Simulation summary

formula, space group, case, functional, result, expt.
orthorhombic ordered Na0.5Li0.5FeF3, Amm2, uniaxial strain ∥ [001]: +2%, GGA-PBEsol, maximum spin magnetic moment on a single atom 3.417 μ_B; E_strained − E_unstrained 1.072 meV atom⁻¹; uniaxial stress (tension positive) 1.627 GPa, -
orthorhombic Na5RbS6, Amm2, -, DFT-LDA, electron effective mass m* 0.34 m_0, -
monoclinic Al2InAs2Sb, Cm, -, GW (G0W0 from PBE), theoretical minimum direct band gap 1.272 eV, -
rhombohedral nickel subsulfide, -, +1.5% biaxial strain parallel to (0001), rev-vdW-DF2, mean atomic volume 13.5 Å3/atom, unstrained Ni3S2 (R32): volume = 13.60 Å³/atom (diffraction)
tetragonal CuScRbN2, P-4m2, strained +5.4% in shear between [100] and [001], GGA-PBE, theoretical E_gap 0.00 eV, -
HfN, P63mc, -, MS2, mean atomic volume 14.4 Å3/atom, HfN (Fm-3m): volume = 11.53 Å³/atom (diffraction)
Au2Ag3In5Bi2, Cm, on the lattice of Au2Ag3In5Sn2, GGA-PBEsol, theoretical E_gap 0.00 eV, -
hexagonal Ni5Th, P6/mmm, -, GGA-PBEsol, mean atomic volume 13.5 Å3/atom, volume = 13.96 Å³/atom (diffraction)
SiGe, R-3m, +3% biaxial strain in the (10-10) plane, Tersoff (force field), E_strained − E_unstrained 20.67 meV atom⁻¹; avg. in-plane stress (+ = tension) 4.970 GPa, -
orthorhombic TiCdO2Cl2, Pmm2, -, MACE-MPA-0+D3(BJ) (machine-learned potential), lowest ω_opt(Γ) (< 0 if imaginary) -112.6 cm-1, -
tetragonal TaRhBa3O7, I4mm, -, MACE-MPA-0 (machine-learned potential), mean atomic volume 15.6 Å3/atom, -
monoclinic CuKH2O2, C2, P = 10 GPa, GGA-PBEsol, mean atomic volume 10.0 Å3/atom, -
KNiV2O7, P2/c, -, r2SCAN meta-GGA, net magnetic moment μ 0.09 μB/atom, -
monoclinic ordered GeS0.25Se0.5Te0.25, Pm, -, rev-vdW-DF2, d_min(Se–first shell) 2.577 Å; maximum distance from Se to its first-shell neighbors 2.618 Å, -
Mg2Zn3O5, Imm2, -, SevenNet-0 (machine-learned potential), "GH 41.32 GPa; E_Hill 111.5 GPa; Poisson's ratio (Hill) 0.349; vL (polycrystal) 6.390 km/s; speed of sound (shear waves, polycrystal) 3.078 km/s; ΘD (elastic) 445.5 K", -
rhombohedral Ge3Bi2Te6, R3m, +0.8% biaxial strain parallel to (0001), rev-vdW-DF2, theoretical E_gap 0.00 eV, "unstrained Ge3Bi2Te6 (R-3m): band gap = 0.24 eV (0 K, intrinsic conductivity against temperature)"